r2SCAN predicts that ZrTa₂Si₆ (space group C222) has a volume per atom of 15.0 Å^3/atom.

Experimentally, MgSiO3 (Pbca) at ambient pressure has a volume of 10.43 Å³/atom (diffraction). PBEsol gives LiNbO3-type MgSiO₃ (pressure: 1.5 GPa) a volume per atom of 8.4 Å^3/atom.

PBEsol predicts that WSe3 (space group Imma) has a volume per atom of 22.4 Å^3/atom.

PBEsol predicts that Ta4V4Al3Sn (space group P2/m) has a volume per atom of 15.6 Å^3/atom.

r2SCAN gives Bi₃In₄Sb (space group P4̄3m) a volume per atom of 37.7 Å^3/atom.

PBEsol+D3 predicts that BiAlF6 (space group R-3) (at 12 GPa) has a volume per atom of 11.1 Å^3/atom.

r2SCAN predicts that ZnCaBaAs₂ (space group Cmc2₁) has a volume per atom of 26.7 Å^3/atom.

HSE06 predicts that BiAl₅As₂Se₃ (space group Pmm2) has a volume per atom of 25.8 Å^3/atom.